Computed values

BaTeSe2 (C2/c) by HSE12 -> electron effective mass m* 0.22 m₀
Pt2IrS6 (C2/m) by rVV10 -> calculated band gap 0.0 eV
SnZr3O8 (I-42m) by r2SCAN meta-GGA -> cell volume per atom 11 Å³/atom
HgCuSI (Pna21) by HSE06 hybrid DFT -> a-axis lattice constant 7.230 Å, lattice parameter b 8.487 Å, c-axis lattice parameter 7.051 Å, crystal density 6.495 g cm⁻³, average nearest-neighbor distance 2.420 Å, smallest interatomic separation 2.311 Å; vs measured: a = 7.175, b = 8.336, c = 6.986 Å (diffraction, on the paper's own axes); HgCuSI (orthorhombic, low-temperature): density = 6.71 g/cm³
Ga6N2P3As (P3m1), Te substitutional on As, 1 of 4 replaced by r²SCAN50 (remark: doubtful) -> net magnetic moment of the simulation cell (spin only) 0.000 μB, max. atomic spin moment m_s 0.000 μB
NaRuPb2O6 (P21/c) by r2SCAN meta-GGA -> total magnetic moment per atom 0.1 μB/atom
CrBr2 (P42/mnm) by TM -> total magnetic moment per atom 1.3 μB/atom
KAuTe2 (P4/mbm), (100) surface, 16.1 Å film by revTPSS -> CBM depth below vacuum 4.2 eV
(1 0 0)-oriented Cd5Se2Te3 surface (Imm2), 4.5 Å thin film by HSE06 hybrid DFT -> calculated band gap 2.7 eV; vs measured: bulk CdSe0.4Te0.6 (alloy): band gap = 1.32 eV (minimum of gap versus composition)
Fe3Te8 (R-3) by HSE12 -> max. atomic spin moment m_s 2.202 μB
TaZrHfS6 (P312) by HSE03 -> density of electronic states g(E) within roughly 0.4 eV on either side of the Fermi level 0.354 states/eV per atom
TiMoN (I41md) by DFT (PBEsol) -> density of electronic states g(E) within roughly 0.2 eV on either side of the Fermi level 0.834 states/eV per atom
AlGaZnSc (Pmmm), neutral Sc-site vacancy, supercell size: 32 atoms, reference: pure elements by r²SCAN+rVV10 -> formation energy 3.0 eV
Sc6SiAs2Se3 (C2/m), neutral As vacancy, 36-atom cell by r2SCAN meta-GGA -> density of electronic states g(E) within roughly 0.4 eV on either side of the Fermi level 0.375 states/eV per atom
(1 1 1)-oriented L12 Ni3Ge surface, 4.1 Å thin film by DFT-LDA -> calculated band gap 0.0 eV
Sc4Ba3O9 (R-3m) by HSE06 hybrid DFT -> a-axis lattice constant 5.787 Å, c-axis lattice parameter 23.85 Å, crystal density 5.300 g cm⁻³, average nearest-neighbor distance 2.193 Å, average nearest-neighbor distance around Ba (CN = 9) 2.894 Å
IrCa2B (R3m) by LAK -> density of electronic states g(E) within roughly 0.4 eV on either side of the Fermi level 0.538 states/eV per atom
V4Cr5 (I4/mmm) by DFT-LDA (remark: doubtful: it includes the strain energy of another functional's geometry) -> formation energy from the elements -0.1 eV/atom
CoMn2B2 (Cmmm), Al substitutional on Co, 1 of 6 replaced by r2SCAN meta-GGA -> density of electronic states g(E) within roughly 0.4 eV on either side of the Fermi level 0.364 states/eV per atom, spin polarization P close to the Fermi level 28.80 %, net magnetic moment of the simulation cell (spin only) 40.57 μB, max. atomic spin moment m_s 2.907 μB
Ru2GeSn (P4/mmm), neutral Sn-site vacancy, supercell size: 32 atoms, reference: pure elements by r2SCAN meta-GGA -> formation energy 0.5 eV
rhombohedral bismuth ferrite (R3c) by HSE06 hybrid DFT -> calculated widest band gap in the vicinity of the Fermi level 3.508 eV, calculated energy gap between occupied and unoccupied states 3.508 eV, max. atomic spin moment m_s 4.065 μB; vs measured: ordered moment = 3.9 μB (for Fe, give or take 0.2, including the spin that spreads onto neighbouring oxygen, at 5 K, by inelastic neutron scattering, on a single crystal)
Ti2TaB6 (P-31m), neutral B vacancy, 27-atom cell, from the pure elements by r2SCAN meta-GGA -> formation energy 1.8 eV
(1 1 0)-oriented L10 RhV surface, 15.3 Å thin film by DFT (PBEsol) -> surface energy 2.9 J m-2
In2RuHf6 (P-62m), Ag substitutional on In, 1 of 6 replaced by BEEF-vdW -> substitutional energy 0.9 eV